According to r2SCAN0, Cd1 P4 (P21/c, monoclinic) has a lattice constant a of 5.279 Å, a lattice constant b of 5.159 Å, a lattice constant c of 7.620 Å and a cell angle β of 99.13 degrees. Experimentally, Cd1 P4 (P21/c) has a = 5.27, b = 5.19, c = 7.66 Å (X-ray diffraction, on the paper's own axes).
According to DFT-r2SCAN, K3 Na1 Se8 Sn3 (P4/nbm, tetragonal) has a lattice constant a of 8.230 Å and a lattice constant c of 13.789 Å.
According to optB86b-vdW, spinel FeCr2O4 has a lattice constant a of 8.321 Å. In the lab, FeCr2O4 (Fd-3m) shows a = 8.361 Å (spinel).
At the r2SCAN+D3 level, A15 Nb3Ge (Pm-3n) shows a lattice constant a of 5.119 Å. Measurements on it find a = 5.143 Å (A15, CVD, unirradiated, about 76 at% Nb, X-ray diffraction).
According to rev-vdW-DF2, Ca1 O6 V2 (C2/m, monoclinic) has a lattice constant a of 9.984 Å, a lattice constant b of 3.643 Å, a lattice constant c of 7.149 Å and a cell angle β of 104.26 degrees. Measurements on it find a = 10.063, b = 3.674, c = 7.04 Å (powder, synchrotron X-ray diffraction, on the paper's own axes).
According to MS2, 2H-GaS has a lattice constant a of 3.581 Å and a lattice constant c of 16.712 Å. Experiment gives it a = 3.587, c = 15.492 Å (quoted experimental value).
At the revPBE+D3 level, Ru2Si3 (Pbcn) shows a lattice constant a of 10.919 Å, a lattice constant b of 8.899 Å and a lattice constant c of 5.478 Å. In experiments on it, a = 10.991, b = 8.905, c = 5.495 Å (diffraction, on the paper's own axes).
According to vdW-DF-cx, InGaO3 II has a lattice constant a of 3.333 Å and a lattice constant c of 12.096 Å. Experiment gives it a = 3.31, c = 12.039 Å (database record of J. Inorg. Nucl. Chem. 30).
At the r2SCAN+D3 level, cubic perovskite KCoF3 shows a lattice constant a of 4.038 Å. When it is measured, a = 4.069 Å (perovskite).
At the DFT-HSE06 level, Bi2 Ca1 Mg2 (P-3m1, trigonal) shows a lattice constant a of 4.754 Å and a lattice constant c of 7.697 Å. Experimentally, Bi2 Ca1 Mg2 (P-3m1) has a = 4.733, c = 7.678 Å (CaAl2Si2 type, trigonal, 300 K, neutron powder diffraction).
According to HSEsol, Ni2P (P-62m) has a lattice constant a of 5.758 Å and a lattice constant c of 3.275 Å. Experiment gives it a = 5.859, c = 3.382 Å (diffraction).
According to optB88-vdW, Ba1 Ga4 Se7 (Pc, monoclinic) has a lattice constant a of 7.731 Å, a lattice constant b of 6.600 Å, a lattice constant c of 14.852 Å and a cell angle β of 121.16 degrees. In the lab, Ba1 Ga4 Se7 (Pc) shows a = 7.625, b = 6.511, c = 14.702 Å (X-ray diffraction, on the paper's own axes).
According to DFT-HSE06, Ga1 K1 Se4 Sn1 (I222, orthorhombic) has a lattice constant a of 6.470 Å, a lattice constant b of 8.476 Å and a lattice constant c of 8.421 Å.
At the DFT-PBE level, rocksalt CsF shows a lattice constant a of 6.119 Å. In the lab, it shows a = 6.014 Å (NaCl structure, 298 K).
At the r2SCANh level, Na2W2O7 (Cmce) shows a lattice constant a of 7.197 Å, a lattice constant b of 11.855 Å and a lattice constant c of 14.715 Å. As measured, it has a = 7.216, b = 11.899, c = 14.716 Å (diffraction, on the paper's own axes).
At the B3LYP level, Bi1 I1 Te1 (P3m1, trigonal) (remark: it relaxed far from the starting structure) shows a lattice constant a of 4.501 Å and a lattice constant c of 10.710 Å. In experiments on it, a = 4.339, c = 6.854 Å (hexagonal layered polar ambient-pressure phase, x-ray diffraction).
According to HSE06+D3, rhombohedral TiF3 has a lattice constant a of 5.205 Å and a lattice constant c of 13.870 Å. When TiF3 (R-3c) is measured, a = 5.44, c = 13.61 Å (VF3 type).
At the optB88-vdW level, Na2ZnGe2S6 (Cc) shows a lattice constant a of 7.249 Å, a lattice constant b of 12.423 Å, a lattice constant c of 11.536 Å and a cell angle β of 99.89 degrees.
At the r2SCAN+D3 level, Lu5 Sn3 (P63/mcm, hexagonal) shows a lattice constant a of 8.676 Å and a lattice constant c of 6.312 Å.
According to vdW-DF-cx, Ag1 Cs2 F4 (Cmce, orthorhombic) has a lattice constant a of 14.351 Å, a lattice constant b of 6.404 Å and a lattice constant c of 6.404 Å.
According to PBE+U, Cr1 O3 Sm1 (Pnma, orthorhombic) has a lattice constant a of 5.598 Å, a lattice constant b of 7.714 Å and a lattice constant c of 5.388 Å. In experiments on Cr1 O3 Sm1 (Pnma), a = 5.501, b = 7.645, c = 5.368 Å (polycrystal, 295 K, powder X-ray diffraction, on the paper's own axes).
According to PBE0, Tm1 Zn1 (Pm-3m, cubic) has a lattice constant a of 3.523 Å. In experiments on it, a = 3.516 Å (CsCl type, 298 K).
At the rVV10 level, Ge1 Na2 S4 Sr1 (R3c, rhombohedral) shows a lattice constant a of 23.657 Å and a lattice constant c of 6.991 Å. Experiment gives Ge1 Na2 S4 Sr1 (R3c) a = 23.543, c = 6.946 Å (296 K, diffraction).
At the revPBE level, OsTe2 (Pa-3) shows a lattice constant a of 6.496 Å. In experiments on it, a = 6.38 Å (C2 (pyrite type), diffraction).